formula; symmetry; case; theory; remark; result; measured
GeSb2Se4; I-4m2; -; GGA-PBE; -; volume 27.1 Å³ per atom; -
CdSnO3; Cm; -; DFT-LDA; -; formation enthalpy -1.48 eV/atom; -
CsCl-type RhMn; -; -; SCAN; not the ground state; net magnetization 0.00 μB/atom; -
VTiCN; R3m; +2.4% uniaxial strain along [0001], other dimensions held; PET-OMAD-S (machine-learned potential); -; "strain energy 7.827 meV/atom; uniaxial stress σ (positive in tension) 11.50 GPa"; -
Mn6ZnInC2; P4/mmm; -; GGA-PBE; -; net magnetization 0.99 μB/atom; -
ordered Ge0.125Si0.875; P-4m2; biaxial ε∥ = -1%, (001) plane; GFN1-xTB (tight binding); doubtful: the gap is so narrow that the bands may be inverted; reciprocal of the direction-averaged inverse hole effective mass 0.280 m₀; -
Co3Fe2O6; Pnnm; -; PBE+U; -; "lattice parameter a 5.123 Å; b lattice parameter 5.790 Å; unit-cell parameter c 8.735 Å"; -
TiPtSe2Te2; P-3m1; -; HSE; -; net magnetization 0.03 μB/atom; -
RuCuAl4; P4/nmm; biaxial ε∥ = +1%, (001) plane; GGA-PBE; -; volume 16.7 Å³ per atom; -
In2AlAsSb2; F222; biaxial ε∥ = +1.5%, (001) plane; GGA-PBEsol; -; "density of states within about 0.2 eV of the Fermi energy 0.411 states/eV per atom; strain energy 3.780 meV/atom; mean in-plane stress σ∥ (positive = tensile) 1.685 GPa"; -
VSnSe3S; -; sheet, +1.6% biaxial strain in its plane; GGA-PBE; -; net magnetization 0.14 μB/atom; -
4H-Ge; P63/mmc; biaxial ε∥ = +2.25%, (0001) plane; GFN1-xTB (tight binding); -; "strain energy 10.08 meV/atom; mean in-plane stress σ∥ (positive = tensile) 2.751 GPa"; -
HfCoB; P-62m; -; MACE-MPA-0 (machine-learned potential); -; K0 210 GPa; -
IrCu; P-6m2; -2.25% uniaxial strain along [1-100], other dimensions held; GGA-PBE; -; "density of states within about 0.2 eV of the Fermi energy 1.143 states/eV per atom; mean Fermi speed 3.157 10⁵ m/s"; -
ordered ZnSe0.25S0.75; P-43m; 10 GPa; DFT-LDA; -; volume 17.9 Å³ per atom; -
cristobalite-like GeSe2; I-42d; uniaxially strained by -1.6% along [100]; HSE; doubtful: it includes the strain energy of another functional's geometry; strain energy 2.262 meV/atom; -
Ti2InN; P63/mmc; -; r²SCAN; -; "lattice parameter a 3.073 Å; unit-cell parameter c 14.04 Å; crystal density 6.496 g/cm³; average nearest-neighbor distance 2.318 Å; min. Ti–1NN distance 2.099 Å; largest Ti–ligand distance in the first coordination shell 2.099 Å"; a = 3.074, c = 13.975 Å (powder XRD), density 6.54 g/cm³ (hexagonal, X-ray density)
Sc2In2BN5; Cm; -; PET-OMat-S+D3(BJ) (machine-learned potential); without LO-TO splitting; highest Γ-point phonon frequency 1122 cm⁻¹; -
Ba2ZrNbO6; P4/mmm; -; MACE-MPA-0 (machine-learned potential); without LO-TO splitting; highest Γ-point phonon frequency 586 cm⁻¹; -
TeSe5; C2; -; HSE06@PBE; -; calculated direct gap Eg,dir 0.820 eV; -
FeCoPd; I4mm; -; revTPSS; -; net magnetization 1.68 μB/atom; -
Fe2GaSb; P21; -0.8% biaxial strain in the (001) plane; GGA-PBE; -; volume 14.5 Å³ per atom; -
VAlO3; R-3; biaxial ε∥ = -1.5%, (0001) plane; optB86b-vdW; doubtful: the average over energy may be far from the value at the Fermi level itself, and can even change the other way; density of states within about 0.2 eV of the Fermi energy 0.490 states/eV per atom; -
NbWMo2S8; Pmm2; (010) in-plane biaxial strain of -3%, no out-of-plane cell relaxation; r²SCAN+D3(BJ); -; "density of states within about 0.4 eV of the Fermi energy 0.221 states/eV per atom; strain energy 31.17 meV/atom; mean in-plane stress σ∥ (positive = tensile) -9.662 GPa"; -
Tl2TeO3; C2/m; -; GGA-PBEsol; -; electron effective mass m* 0.53 m₀; -
ordered Ga0.5Al0.5N; Pmc21; under uniaxial strain of -3% in the [010] direction, other dimensions fixed; GGA-PBEsol; without LO-TO splitting; highest Γ-point phonon frequency 742 cm⁻¹; -
anatase HfO2; I41/amd; -; DFT-LDA; -; lowest Γ-point phonon frequency excluding acoustic modes (imaginary reported as negative) 118.9 cm⁻¹; -
Rh4PbAs; R-3m; -; PET-OMat-S (machine-learned potential); -; formation enthalpy -0.05 eV/atom; -
GeSiO4; Cmmm; -1% biaxial strain in the (001) plane; PET-OMat-S (machine-learned potential); without LO-TO splitting; highest Γ-point phonon frequency 857 cm⁻¹; -
CrGa4; C2/m; -2% biaxial strain in the (001) plane; GGA-PBE; -; net magnetization 0.00 μB/atom; -
In2NSb; P-4m2; -; GGA-PBE; without LO-TO splitting; highest Γ-point phonon frequency 373 cm⁻¹; -
ScZrCo4; F-43m; -; revPBE; doubtful: it includes the strain energy of another functional's geometry; formation enthalpy -0.26 eV/atom; -